First-principles data

actinium oxybromide in P4/nmm; r²SCAN+D4; volume 23 Å³ per atom [experiment: volume 22.62 Å³/atom (diffraction)]
bismuth tungsten oxide in I-42m; r²SCAN+rVV10; volume 16 Å³ per atom [experiment: Bi2WO6 (Pca21): volume 13.53 Å³/atom (296 K, diffraction)]
barium metaborate in R3c; r²SCAN; volume 14 Å³ per atom [experiment: volume 13.75 Å³/atom (98 K, diffraction)]
SnAs2S in Pmn2_1; rev-vdW-DF2; volume 24 Å³ per atom
BaAgBr3 in Cmcm; r²SCAN+rVV10; volume 30 Å³ per atom
CuBS2 in I-42d; vdW-DF-cx; volume 14 Å³ per atom
RbNaSiO3 in Cc; r²SCAN; volume 15 Å³ per atom
CsAu3Ge in P4mm; r²SCAN; volume 25 Å³ per atom
CrB-type niobium monoboride; r²SCAN; volume 11 Å³ per atom [experiment: volume 11.39 Å³/atom (diffraction)]
Mg3Al3C3N in P3m1; r²SCAN; volume 11 Å³ per atom
ZnSiO3 in R-3; r²SCAN+rVV10; volume 14 Å³ per atom [experiment: ZnSiO3 (C2/c): volume 11.05 Å³/atom (diffraction)]
PbLaBiO4 in I4mm; r²SCAN; volume 18 Å³ per atom